Simulation summary

| compound | symmetry | system | measured | functional | result |
|---|---|---|---|---|---|
| rhombohedral potassium niobate | - | - | KNbO3 (orthorhombic perovskite, Amm2): formation enthalpy = -1336 kJ/mol (powder, 298 K, oxide melt solution calorimetry with thermochemical cycle) | PBE | formation energy -2.7 eV/atom |
| VPbKO4 | Pnma, #62 | - | - | PBE+U | computed gap between filled and empty bands at the mesh's k-points, which can be wider than the band gap (0 if under 0.1 eV) 3.28 eV |
| copper gallium sulfide (CuGaS2) | Ama2, #40 | - | CuGaS2 (I-42d): volume = 18.72 Å³/atom (diffraction) | r2SCAN | volume 19 Å³/atom |
| Zn2MgO3 | Cm, #8 | +2.4% isotropic strain within the (100) plane | Zn2MgO3 (alloy, P63mc): band gap = 3.99 eV (film, optical transmission) | LDA | computed band gap 1.4 eV |